According to r2SCAN+U, CsMnCl$_{4}$ (R$\bar{3}$) has a ρ of 3.01 g/cc and a signed distance to the hull of all other phases (positive above) of 29 meV per atom.
According to r2SCAN meta-GGA, Ho$_{4}$Ni$_{2}$InGe$_{4}$ (C2/m) has a formation energy per atom of -0.9 eV/atom.
According to r2SCANh, BaAg$_{2}$(CN)$_{4}$ (I4/mmm) has an energy gap at the r²SCANh level of 2.53 eV and a ΔE$_{g}$ (smallest vertical gap minus band gap, r²SCANh) of 1.14 eV.
At the r2SCAN meta-GGA level, In$_{2}$SiSe$_{4}$ (I222) shows an electronic part of the relative permittivity at the r²SCAN level of 7.14.
At the HSE06 hybrid DFT level, RbNiO2 (Pmmn) shows a calculated E$_{g}$^dir of 2.40 eV.
At the DFT (PBE) level, NiRhAs (P4/nmm) shows a magnetic moment per atom of 0.0 μB/atom.
According to r2SCAN meta-GGA, Li$_{3}$Tl (Fm$\bar{3}$m) has a ρ of 5.11 g/cc, a signed distance to the hull of all other phases (positive above) of -8 meV per atom, an E$_{coh}$ of 1.96 eV/atom and a total DOS at the Fermi energy of 0.36 per eV per atom.
At the LAK level, Sr$_{2}$CaMgSi$_{2}$ (P4/nmm) shows an average volume per atom of 28 A^3/atom.
At the r2SCAN meta-GGA level, KCuF$_{4}$ (P2$_{1}$/c) shows a magnetic moment per atom of 0.0 μB/atom.
According to r2SCAN+U, Cs$_{3}$CoFe$_{3}$O$_{8}$ (P1) has a ρ of 4.35 g/cc and a signed distance to the hull of all other phases (positive above) of 16 meV per atom.
According to HSE06 hybrid DFT, LiBeP (Pnma) has an average volume per atom of 12 A^3/atom. When LiBeP (P4/nmm) is measured, the volume is 13.15 Å³/atom (diffraction).
At the r2SCAN+rVV10 level, Rb$_{2}$Nb$_{2}$P$_{2}$S$_{11}$ (P2$_{1}$/m) shows a ρ of 2.97 g/cc, a signed distance to the hull of all other phases (positive above) of -11 meV per atom and an E$_{coh}$ of 4.24 eV/atom.